Simulation summary

Calculations on Cu₃AsS₄ [I4̄2m] (+2% uniaxial strain along [100]) with DFT-HSE06 yield a volume of 19 Å³/atom. In the lab, unstrained Cu3AsS4 (Pmn21) shows a volume of 18.27 Å³/atom (diffraction).

Calculations on SiGe [Fmmm] (at 2 GPa) with DFT-r2SCAN yield a volume of 22 Å³/atom.